Calculated properties

- YAu2Sn [Fm-3m]: GGA-PBEsol (remark: without LO-TO splitting) highest zone-center phonon frequency 146 cm-1
- φ-AgIn2 [I4/mcm], +1% biaxial strain in the (001) plane, other dimensions held: PET-MAD-S 1.6 (machine-learned potential) energy relative to the unstrained cell 1.656 meV/atom, mean in-plane stress, positive in tension 1.157 GPa
- YAuGe [P63mc]: r²SCAN formation energy -0.94 eV/atom
- alpha-aluminium hydride, at 15 GPa: PET-OMAD-S (machine-learned potential) volume 6.3 Å³/atom; vs expt.: AlH3 (Pnnm) at ambient pressure: volume 9.52 Å³/atom (293 K, diffraction)